Simulation summary

formula; symmetry; case; functional; remark; result; measured
Ru4Ni3PdP4; #215; -; PBEsol; -; "transverse sound velocity v_t of the polycrystalline aggregate 3.333 km/s; elastic-constant Debye temperature T_D 472.9 K"; -
GaN (gallium nitride); -; (11-20)-plane biaxial strain: +3%; DD-r2SCANH; -; computed band gap 3.06 eV; unstrained GaN (hexagonal, P63mc): band gap = 3.5 eV (0 K)
MgO (magnesium oxide); -; -; GLLB-SC; -; computed band gap 8.40 eV; band gap = 7.77 eV (reflectance)
CsRbKBi; #216; -; LDA; -; computed band gap 0.30 eV; -
LuCoH6; #166; (0001)-plane biaxial strain: +1.5%; HSE06; -; computed smallest valence-to-conduction band gap at the same k-point 3.405 eV; -
Bi2In2SO5; #1; -; r2SCAN+D3(BJ); doubtful: it includes the strain energy of another functional's geometry; formation energy per atom -1.33 eV/atom; -
MnIn; #191; -; AM05; -; computed band gap 0.00 eV; -
InGa3N4; #215; -1% [110] uniaxial strain; PBEsol; -; "ΔE vs. the undeformed cell 1.033 meV atom⁻¹; σ (uniaxial, tension positive) -2.384 GPa"; -
TiMo2NbC4; #25; -; optPBE-vdW; -; volume 10.7 A^3/atom; -
Cs2Na3LiBiAs; #6; -; PBEsol; doubtful: differences from other cells or methods may come from unequal k-meshes, smearings or other settings; lowest zone-center optical phonon frequency (negative if imaginary) 27.99 1/cm; -
Y2Pt2Te; P-6m2; -; PET-OMat-S (machine-learned potential); -; lowest zone-center optical phonon frequency (negative if imaginary) 59.28 1/cm; -
HfTaGe; #46; -; r2SCAN; -; electrical resistivity at 300 K 30.3 μΩ cm; -